Simulation summary

Li2SiO3 [Cmc21], +2.4% uniaxial strain along [010] / AM05 / cell volume per atom 10.2 A^3/atom [observed: unstrained Li2SiO3 (Cmc21): volume = 9.84 Å³/atom (diffraction)]
Sc5MnPd4 [No. 123], FM state / LDA / cell volume per atom 16.3 A^3/atom
C18H8B2N4O4 [No. 2], at a pressure of 1 GPa / rVV10 / cell volume per atom 10.4 A^3/atom [observed: C18H8B2N4O4 (P-1) at ambient pressure: volume = 11.64 Å³/atom (173 K, diffraction)]
Ag4SiCO6 [Pm] / r²SCAN / cell volume per atom 12.5 A^3/atom